Simulation summary

Cu3In [Pm-3m, #221] was studied in LDA, where its volume equals 13.3 Å3/atom.

Within r²SCAN-L, Ca2NiPd [Immm] is found to have a volume of 20.9 Å3/atom.

Within r²SCAN, CsIrO2 [P-3m1] is found to have a volume of 15.6 Å3/atom.

Pb2CdSn3Se6 [C2/m, #12] was studied in PBEsol, where its volume equals 26.5 Å3/atom.

Within PBEsol, CaCd5P4 [P-3m1, #164] is found to have a volume of 21.3 Å3/atom.

Within PBEsol, MgZn2F6 [P-31m] (at 12 GPa) is found to have a volume of 10.1 Å3/atom.

Within PBEsol, Mg3PtPd2 [P4/mmm, #123] is found to have a volume of 15.4 Å3/atom.

CuCrSe2 [R3m, #160] (15 GPa) was studied in PBEsol, where its volume equals 15.9 Å3/atom. When CuCrSe2 (R3m) at ambient pressure is measured, the volume is 18.89 Å³/atom (diffraction).

Na2Rh [Fm-3m] was studied in LDA, where its volume equals 23.2 Å3/atom.

Within MACE-MPA-0 (machine-learned potential), MoSi3C4 [P3m1, #156] is found to have a volume of 11.0 Å3/atom.

ordered HgSe0.25Te0.75 [Pm, #6] was studied in Stillinger-Weber (force field), where its volume equals 32.2 Å3/atom.

Within PBEsol, TlPF6 [R-3m, #166] (-0.8% isotropic strain within the (0001) plane) (remark: doubtful: two programs disagree under PBEsol) is found to have a volume of 14.9 Å3/atom. In the lab, unstrained TlPF6 (Pa-3) shows a volume of 15.64 Å³/atom (diffraction).

Within LDA, BiGaF6 [R-3, #148] (remark: doubtful: it relaxed to a cell whose proportions differ from the given one's by over 8%) is found to have a volume of 13.3 Å3/atom.

Within PET-OMAD-S (machine-learned potential), Hf2Pd3Pt3 [Fmmm] is found to have a volume of 15.6 Å3/atom.

Within r²SCAN, K6B2Sb3As [P1, #1] is found to have a volume of 35.6 Å3/atom.

rutile VO2 [P42/mnm] (+2% uniaxial strain along [110]) was studied in PBEsol, where its volume equals 9.7 Å3/atom. In the lab, unstrained VO2 (P42/mnm) shows a volume of 9.77 Å³/atom (diffraction).

Within r²SCAN, InGa4P3As2 [R3m] (+1.5% uniaxial strain along [11-20]) is found to have a volume of 22.5 Å3/atom.

Within LDA, W2IrRu [I4/mmm, #139] is found to have a volume of 14.5 Å3/atom.

hexagonal Fe3Sn (+2.4% isotropic strain within the (0001) plane) was studied in SCAN+rVV10, where its volume equals 14.3 Å3/atom. As measured, unstrained Fe3Sn (P63/mmc) has a volume of 13.98 Å³/atom (diffraction).

Within PET-OMat-S (machine-learned potential), Ga4Al2P3As3 [P-4m2, #115] (under uniaxial strain of +3% in the [100] direction) is found to have a volume of 22.6 Å3/atom.

Within SG4, Pd3Ni3Ge2Si [P-62m] is found to have a volume of 12.9 Å3/atom.

Within PBEsol, Ag2B2SeS3 [P1] is found to have a volume of 19.7 Å3/atom.

Within LDA, ZnTe is found to have a volume of 26.7 Å3/atom. Experimentally, ZnTe (F-43m) has a volume of 28.22 Å³/atom (diffraction).

Y2HfZn3 [C2/m, #12] was studied in HSE06, where its volume equals 21.2 Å3/atom.